First-principles data

DFT-PBEsol predicts that MgGdGa in P-62m has a lattice constant a of 7.249 Å, a lattice constant c of 4.419 Å, a density of 6.224 g/cm³, a mean distance to the nearest neighbour of 2.896 Å and a shortest distance between two atoms of 2.797 Å. DFT-PBEsol gives a two-dimensional structure of Cd2SbPS6 a lattice constant a of 6.316 Å and a height between the outermost atoms of 3.500 Å. PBE+D3(BJ) predicts that iodine at the tellurium position in TaMoSe3Te in P3m1 (1 in 4) has a lattice constant a of 3.402 Å, a lattice constant c of 12.95 Å, a mean distance from the doped site to its 3 nearest neighbours of 2.815 Å and a change in volume per atom of 0.486 %. DFT-PBE predicts that V substituting for Zr (next to 6 O) in Zr2O3Se in Pmm2 (1 in 8) has a lattice constant a of 3.971 Å, a lattice constant b of 7.228 Å, a lattice constant c of 7.538 Å, a mean distance from the doped site to its 6 nearest neighbours of 2.048 Å and a change in volume per atom of -1.534 %. DFT-PBEsol gives MgAl2TiO6 in P-3m1 a lattice constant a of 2.996 Å and a lattice constant c of 14.02 Å. DFT-PBEsol predicts that K2PtH4 in I4/mmm has a lattice constant a of 5.669 Å, a lattice constant c of 7.658 Å, a density of 3.743 g/cm³, a mean distance to the nearest neighbour of 1.977 Å and a shortest distance between two atoms of 1.650 Å. DFT-PBEsol gives BaLa2ZrO6 in P21/c a lattice constant a of 10.09 Å, a lattice constant b of 5.530 Å, a lattice constant c of 6.013 Å, a density of 5.961 g/cm³, a mean distance to the nearest neighbour of 2.206 Å and a β of the conventional cell of 91.00 °. DFT-PBEsol predicts that indium at the cadmium position (site 3 of 3) in CdZnTe2 in P3m1 (1 in 9) has a lattice constant a of 4.444 Å, a lattice constant c of 22.01 Å, a mean distance from the doped site to its 4 nearest neighbours of 2.882 Å and a change in volume per atom of 1.012 %. DFT (r2SCAN) gives tantalum at the calcium position in CaCu5 in P6/mmm (25% Ta) a lattice constant a of 4.959 Å, a lattice constant c of 4.029 Å, a mean distance from the doped site to its 18 nearest neighbours of 3.021 Å and a change in volume per atom of -3.413 %. DFT-PBEsol predicts that tetragonal tungsten trioxide in P4/nmm (under -1% of biaxial strain in the (001) plane) has a lattice constant a of 5.284 Å and a lattice constant c of 3.956 Å. As measured, unstrained WO3 (P4/nmm) has a = 5.303, c = 3.935 Å (diffraction). DFT-PBE gives oxygen at the fluorine position in Mn2NF in R-3m (1 in 7) (remark: not the ground state) a lattice constant a of 3.075 Å, a lattice constant c of 15.80 Å, a mean distance from the doped site to its 6 nearest neighbours of 2.270 Å and a change in volume per atom of 1.246 %. DFT-PBEsol predicts that Fe substituting for Cr in alpha-Sr2CrO4 in I4/mmm (1 in 5) has a lattice constant a of 3.779 Å, a lattice constant c of 12.40 Å, a mean distance from the doped site to its 6 nearest neighbours of 1.917 Å and a change in volume per atom of 0.549 %. DFT (r2SCAN) predicts that CsYHgSe3 in Cmcm has a lattice constant a of 4.273 Å, a lattice constant b of 16.15 Å, a lattice constant c of 11.12 Å, a density of 5.706 g/cm³, a mean distance to the nearest neighbour of 2.855 Å and a mean distance from Se to its 3 nearest neighbours of 2.810 Å. In experiments on CsYHgSe3 (Cmcm), a = 4.223, b = 15.839, c = 10.997 Å (153 K, diffraction, on the paper's own axes) and the density is 5.954 g/cm³ (orthorhombic, single crystal, 153 K, calculated from X-ray cell). DFT-PBEsol gives B2NP in R3m a lattice constant a of 2.893 Å, a lattice constant c of 14.42 Å, a density of 3.174 g/cm³, a mean distance to the nearest neighbour of 1.683 Å and a shortest distance between two atoms of 1.573 Å. PBE+D3(BJ) predicts that indium at the mercury position in cinnabar (mercury sulfide) (1 in 12) has a lattice constant a of 4.036 Å, a lattice constant c of 9.624 Å, a mean distance from the doped site to its 2 nearest neighbours of 2.595 Å and a change in volume per atom of -3.357 %. PBE+D3(BJ) predicts that tantalum at the tin position (site 2 of 4) in Sn4S5Se3 in P3m1 (25% Ta) has a lattice constant a of 3.648 Å, a lattice constant c of 23.79 Å, a mean distance from the doped site to its 6 nearest neighbours of 2.529 Å and a change in volume per atom of -3.768 %. DFT-PBEsol gives RhPtNiAl3 in Amm2 a lattice constant a of 2.932 Å, a lattice constant b of 4.234 Å, a lattice constant c of 12.69 Å, a density of 9.230 g/cm³, a mean distance to the nearest neighbour of 2.529 Å and a shortest distance between two atoms of 2.488 Å. DFT-PBEsol gives Sr2MgB2S6 in C2/m a lattice constant a of 10.97 Å, a lattice constant b of 6.310 Å, a lattice constant c of 7.375 Å, a density of 3.047 g/cm³, a mean distance to the nearest neighbour of 2.092 Å and a β of the conventional cell of 118.0 °. DFT-PBE gives Zr4C3N in R-3m a lattice constant a of 3.314 Å and a lattice constant c of 32.41 Å. DFT (r2SCAN) gives B substituting for Si (next to 3 Ge and 1 Si) in Ge3Si2 in Cm (12.5% B) a lattice constant a of 20.13 Å, a lattice constant b of 3.887 Å, a lattice constant c of 5.504 Å, a mean distance from the doped site to its 4 nearest neighbours of 2.115 Å and a change in volume per atom of -4.206 %. DFT (LDA) predicts that zirconium silicate in I41/amd has a lattice constant a of 6.571 Å, a lattice constant c of 5.956 Å, a density of 4.735 g/cm³, a mean distance to the nearest neighbour of 1.706 Å and a shortest distance between two atoms of 1.625 Å. Experiment gives it a = 6.607, c = 6.009 Å (zircon, natural, slightly radiation-damaged, R200 size fraction, X-ray powder diffraction) and a density of 4.7 g/cm³ (α). DFT-PBE predicts that a (010) film of ZrNi (about 10 Å thick) has a lattice constant a of 3.298 Å, a lattice constant b of 4.075 Å, a mean distance to the nearest neighbour of 2.639 Å and a height between the outermost atoms of 7.619 Å. DFT-PBEsol predicts that ZrTaAlC in P-6m2 has a lattice constant a of 3.159 Å and a lattice constant c of 14.23 Å. DFT-PBE gives Zn6S5Se in P1 a lattice constant a of 3.881 Å, a lattice constant b of 6.364 Å and a lattice constant c of 10.27 Å. DFT-PBEsol predicts that LiB3C3 in Amm2 (remark: doubtful) has a lattice constant a of 3.506 Å. DFT-PBEsol gives chlorine at the selenium position (next to 3 Ge) in a sheet of GeSb2Se4 (1 in 16) a lattice constant a of 3.977 Å, a height between the outermost atoms of 10.24 Å, a mean distance from the doped site to its 3 nearest neighbours of 2.712 Å and a change in area per atom of 1.450 %. PBE+D3(BJ) predicts that As substituting for Se in WSSe in P-6m2 (1 in 8) has a lattice constant a of 3.212 Å, a lattice constant c of 12.45 Å, a mean distance from the doped site to its 3 nearest neighbours of 2.556 Å and a change in volume per atom of -0.297 %. DFT-PBEsol gives germanium at the indium position in wurtzite indium nitride (1 in 18) a lattice constant a of 3.512 Å, a lattice constant c of 5.688 Å, a mean distance from the doped site to its 4 nearest neighbours of 1.914 Å and a change in volume per atom of -1.349 %. DFT (r2SCAN) gives Zn substituting for Co in Co in Fm-3m (1 in 27) a lattice constant a of 3.518 Å, a mean distance from the doped site to its 12 nearest neighbours of 2.521 Å and a change in volume per atom of 0.618 %. DFT-PBE gives InGaP2 in R-3m a lattice constant a of 3.788 Å and a lattice constant c of 18.48 Å. DFT-PBEsol gives WNbO4 in Cmmm a lattice constant a of 6.977 Å, a lattice constant b of 7.038 Å, a lattice constant c of 2.762 Å, a density of 8.344 g/cm³, a mean distance to the nearest neighbour of 1.990 Å and a shortest distance between two atoms of 1.950 Å. DFT (r2SCAN) predicts that antimony at the selenium position (next to 1 Hg and 3 Mg) in MgHgSe2 in P3m1 (25% Sb) has a lattice constant a of 4.275 Å, a lattice constant c of 7.411 Å, a mean distance from the doped site to its 4 nearest neighbours of 2.812 Å and a change in volume per atom of 5.050 %.